First-principles data

According to HSEsol, GaAlN2 in Pmmn has a calculated VBM–CBM gap of 3.4 eV.
At the HSE06 hybrid DFT level, VMoCu2Al2 in P4mm shows a calculated VBM–CBM gap of 0.0 eV.
According to DD-r²SCANH, Ga2Zn3Se6 in R3 (uniaxially strained by -1% along [0001]) has a calculated VBM–CBM gap of 2.6 eV.
At the HSE06 hybrid DFT level, La2Al in P4/mmm shows a calculated VBM–CBM gap of 0.0 eV.
According to HSEsol, Al2Sc6O in Fm-3m has a calculated VBM–CBM gap of 0.0 eV.
At the vdW-DF3-opt2 level, NbTiSe4 in P2/m (-2% biaxial strain parallel to (001)) shows a calculated VBM–CBM gap of 0.0 eV.
According to r2SCAN meta-GGA, ReNb3S8 in R3m has a calculated VBM–CBM gap of 0.4 eV.
At the HSEsol level, BaCu3 in R-3m shows a calculated VBM–CBM gap of 0.0 eV.
According to B1WC, Ga2S2Te in Cc (uniaxially strained by +1.5% along [100]) has a calculated VBM–CBM gap of 2.7 eV.
At the HSE06 hybrid DFT level, Lu2SrS2H4 in I4/mmm (+1% axial strain along [100] at fixed cross-section) shows a calculated VBM–CBM gap of 1.3 eV.
At the HSE06 hybrid DFT level, Mn6Al2GaSi3 in Immm (remark: doubtful: it relaxed to a cell whose proportions differ from the given one's by over 8%) shows a calculated VBM–CBM gap of 0.0 eV.
At the rMS-RPBEl level, YIn3Sb2Te6 in Cm shows a calculated VBM–CBM gap of 0.6 eV.
At the r²SCAN+SOC level, Ga2In2PSbAsN in Pm shows a calculated VBM–CBM gap of 0.0 eV.
According to r²SCAN+D3(BJ)+SOC, HfMo2CN2 in I4mm has a calculated VBM–CBM gap of 0.0 eV.
According to r2SCAN meta-GGA, KNa2At3 in P-3m1 has a calculated VBM–CBM gap of 3.3 eV.
At the HSEsol+SOC level, Mg3In2 in P-3m1 shows a calculated VBM–CBM gap of 0.0 eV.
According to HSE06 hybrid DFT, NbMo2Pt in P42/mmc has a calculated VBM–CBM gap of 0.0 eV.
Experiment gives ZnAg2SiS4 (Pc) a band gap of 3.28 eV (monoclinic, direct). At the DFT-LDA level, wurtz-kesterite ZnAg2SiS4 shows a calculated VBM–CBM gap of 1.6 eV.
According to HSE06 hybrid DFT, LuNi4Ge in F-43m has a calculated VBM–CBM gap of 0.0 eV.
According to DD-RSH-CAM+SOC, BeCsAs in P-6m2 has a calculated VBM–CBM gap of 1.5 eV.
According to HSE03, Zn2InNi2Ca in P-3m1 (same cell size and shape as CaNi2AgZn2) has a calculated VBM–CBM gap of 0.0 eV.
According to mBEEF, CaLuGaSi in Amm2 has a calculated VBM–CBM gap of 0.0 eV.
At the HISS level, Na2MgSnSe4 in I-4 (at 1.5 GPa) shows a calculated VBM–CBM gap of 3.0 eV.
At the PBEsol+DMFT level, Cu2RhIr in P4mm shows a calculated VBM–CBM gap of 0.0 eV.
According to HSE06 hybrid DFT, Sn4S7Se in R3m (at 4.5 GPa) has a calculated VBM–CBM gap of 1.6 eV.
At the HSE06 hybrid DFT level, W2Si in I4/mcm shows a calculated VBM–CBM gap of 0.0 eV.
At the HSE06 hybrid DFT level, Cd2SSe in I41/amd shows a calculated VBM–CBM gap of 0.7 eV.
At the HSE06 hybrid DFT level, wulfenite (MoPbO4) (at 6 GPa) shows a calculated VBM–CBM gap of 3.3 eV.
When InS (Pnnm) is measured, the band gap is 1.9 eV (single crystal, 300 K, optical measurements). At the HSE06+D3(BJ) level, InS in C2/m shows a calculated VBM–CBM gap of 1.6 eV.
According to HISS, Zn2Fe2OTe3 in C222 (remark: doubtful: it relaxed to a cell whose proportions differ from the given one's by over 8%) has a calculated VBM–CBM gap of 2.2 eV.
At the HISS level, tau-MnAl in P4/mmm (+1% uniaxial strain along [100], other dimensions held) shows a calculated VBM–CBM gap of 0.0 eV.
According to r2SCAN meta-GGA, Cs3SbTe3 in R3m has a calculated VBM–CBM gap of 1.5 eV.